La4Zr3O12 (space group R-3) / r²SCAN / density: 6.46 g/cm³ / ΔE vs. competing phases: 37 meV atom⁻¹ / cohesive energy Ec: 7.27 eV per atom
MgHf (space group P4/nmm, No. 129) / r²SCAN / density: 7.49 g/cm³ / ΔE vs. competing phases: -7 meV atom⁻¹ / cohesive energy Ec: 4.04 eV per atom / DOS at EF: 0.38 per eV per atom
wurtzite-derived Mg2SbN3 (space group Cmc21) / evGW0 from r2SCAN / minimum direct band gap (evGW0): 3.31 eV
K3CuS2 (space group R-3c, No. 167) / HSE / atomic volume: 30.9 Å^3/atom
Sc5TiN6 (space group C2/m, No. 12), (131)-oriented surface / RPBE (remark: on (131), N next to Sc, H to N and Sc) / RPBE energy barrier for dissociative chemisorption of NH3(g): 0.29 eV / dissociation barrier of adsorbed NH3 (RPBE): 0.66 eV / ETS for NH3 dissociation in RPBE: 0.292 eV
W11Al4 (space group P-1, No. 2), (10-1)-oriented surface / r²SCAN / specific surface energy: 3.08 J m-2
Gd3B2N4 (space group Immm, No. 71), (110)-oriented surface / r²SCAN / work function: 2.71 eV
wolframite NiWO4, start: r²SCAN / spin-polarised G₀W₀@r2SCAN / energy of the lowest unoccupied d state above the CBM (G0W0 from r2SCAN): 0.00 eV
SrCaSmBiO6 (space group P-1, No. 2) / r2SCAN+rVV10 / density: 6.60 g/cm³ / ΔE vs. competing phases: 15 meV atom⁻¹
CaGaGe (space group P6_3/mmc, No. 194) / r2SCAN+rVV10 / formation enthalpy: -0.63 eV per atom
GeO2 (space group C2/m) / r2SCAN+U / atomic volume: 9.8 Å^3/atom; vs lab value: GeO2 (P42/mnm): volume 9.22 Å³/atom (diffraction)
InSb3Se6 (space group P21/m), (10-2) surface, slab: large / learned potential, on a structure that it relaxed and DFT didn't / ML-potential ΔE_ads(CO) on the ML-relaxed, not DFT-relaxed, structure: -0.16 eV
Sc2MnNi3 (space group P6_3/mmc, No. 194) / r²SCAN / elongation of the equilibrium crystal shape: 1 / flatness of the equilibrium crystal shape: 1.06 / Wulff-averaged surface energy: 1.891 J m-2 / formation energy of a 5 nm nanoparticle: -0.228 eV per atom / Wulff shape sphericity Ψ: 0.98
InAl2N3 (space group Cmc21), (010) surface / DFT-LDA / valence band maximum below the vacuum level: 5.69 eV
Nb4NiGa (space group P4/mcc, No. 124) / r²SCAN / density: 8.46 g/cm³ / ΔE vs. competing phases: 28 meV atom⁻¹ / cohesive energy Ec: 5.76 eV per atom / DOS at EF: 0.76 per eV per atom
scheelite HfGeO4, substitutional vanadium on the Hf site / r2SCAN, against HSE06's band edges / donor ionization energy ΔED from the conduction band edge: 4.42 eV / defect acceptor level above the valence band edge: 2.79 eV / ionization energy of the deepest defect level, measured from the nearer band edge: 2.79 eV / defect-related photoluminescence (PL) peak energy: 2.59 eV / classical capture barrier height in the configuration coordinate diagram: 1.99 eV